Formula & Symmetry & Case & Functional & Remark & Result & lab value \\
\hline
Ge1 Ni1 Pd1 Si1 & Pm & under uniaxial strain of -1% in the [100] direction & r2SCAN & - & longest distance from Pd to its first shell of neighbours 2.971 Å; mean transverse strain 0.378 % & - \\
Br4 Mg1 Zn1 & Cmmm & - & PBE & without LO-TO splitting & highest zone-center phonon frequency 287 cm-1 & - \\
Nb1 O6 Pb2 Zr1 & P4/mmm & at a pressure of 8 GPa & LAK & - & density of states within about 0.2 eV of the Fermi level 0.433 states/eV per atom & - \\
Ni & I4/mmm & at a pressure of 4 GPa & LDA & - & volume 10 Å³/atom & Ni (Fm-3m) at ambient pressure: volume = 10.94 Å³/atom (diffraction) \\
Se1 Te1 W1 & P63mc & under uniaxial strain of +2% in the [11-20] direction & optB88-vdW & without LO-TO splitting & highest zone-center phonon frequency 266 cm-1 & - \\
As3 Ga1 In3 Sb1 & R3m & biaxially strained by -0.5% in the (0001) plane & MACE-MPA-0 (machine-learned potential) & - & volume 30 Å³/atom & - \\
Hf1 Se2 Te2 Ti1 & - & sheet & r2SCAN+rVV10 & doubtful & work function 5.0 eV & - \\
Al2 Nd3 Ni6 & Im-3m & - & PBE & - & lattice constant a 9.070 Å & - \\